Computed values

VGaCo2 (P4/mmm) | r2SCAN-L | formation energy -0.23 eV per atom; vs lab value: VGaCo2 (Fm-3m): formation enthalpy -113 kJ/mol (at 298 K, by direct synthesis calorimetry)
cubic Ba2GdTaO6 (barium gadolinium tantalum oxide) (No. 225) | PBEsol+SOC | highest spin magnetic moment among all atomic sites 6.716 Bohr magnetons | highest atom-resolved orbital moment mL in absolute value 0.015 Bohr magnetons
cubic Hf6AuSn (No. 200) | GGA-PBEsol | near-Fermi-level density of states (DOS, window half-width ≈ 0.4 eV) 0.799 states/eV per atom | VRH shear modulus G 72.05 GPa | E_Hill 182.2 GPa | c11 265.1 GPa | c12 60.81 GPa | c44 56.87 GPa
perovskite potassium zinc trifluoride | GGA-PBEsol (remark: without LO-TO splitting) | highest phonon wavenumber at q = 0 (without LO–TO splitting) 412 cm^-1; vs lab value: highest zone-centre phonon 408.1 cm⁻¹ (single crystal, infrared reflectivity at room temperature)
orthorhombic FeAu3 (No. 59), on the lattice of TaAu3 | HSE06 hybrid DFT | near-Fermi-level density of states (DOS, window half-width ≈ 0.2 eV) 0.252 states/eV per atom | spin polarization near the Fermi level -20.04 % | highest spin magnetic moment among all atomic sites 3.634 Bohr magnetons; vs lab value: unstrained FeAu3 (alloy, Fm-3m): ordered moment 3 μB (for Fe, SQUID magnetometry)
rhombohedral Ca2Co3Au (No. 166), -2% biaxial strain in the (10-10) plane | HISS (remark: doubtful: this method may have relaxed the cell to another structure than the given one) | atomic volume 19.1 Å³ per atom
orthorhombic K2OsO2Br2Cl2 (No. 69) | MS0 (remark: doubtful) | harmonic average of the effective mass of holes over crystal directions 2.157 m_e
In5Ga3Sb8 (R3m) | HSE06 hybrid DFT | formation energy -0.22 eV per atom
rhombohedral WSe2 (tungsten(IV) selenide) (No. 166) | HSE06 hybrid DFT | calculated energy gap 0.00 eV; vs lab value: WSe2 (2H): band gap 1.2 eV (indirect, bulk, approximate)
orthorhombic HfTa2C3 (No. 71) | TM | near-Fermi-level density of states (DOS, window half-width ≈ 0.2 eV) 0.273 states/eV per atom
alpha-AlF3 (R-3c) | GGA-PBEsol | bulk modulus B0 41 GPa; vs lab value: bulk modulus 53.06 GPa (powder, 295 K, diamond-anvil X-ray diffraction)
HfNiCu (I4mm) | r2SCAN meta-GGA | formation energy -0.33 eV per atom
monoclinic Na2H2ClF3 (No. 6), +4.5% biaxial strain in the (001) plane | HSE06 hybrid DFT (remark: without LO-TO splitting) | highest phonon wavenumber at q = 0 (without LO–TO splitting) 2544 cm^-1
tetragonal Co3CuAl2 (No. 99) | MACE-MPA-0 (machine-learned potential) | atomic volume 11.7 Å³ per atom
tetragonal Mg2CuGaSe4 (No. 121) | DSH | calculated energy gap 2.84 eV
rhombohedral In5Ga2As3P4 (No. 160) | GGA-PBEsol (remark: without LO-TO splitting) | highest phonon wavenumber at q = 0 (without LO–TO splitting) 350 cm^-1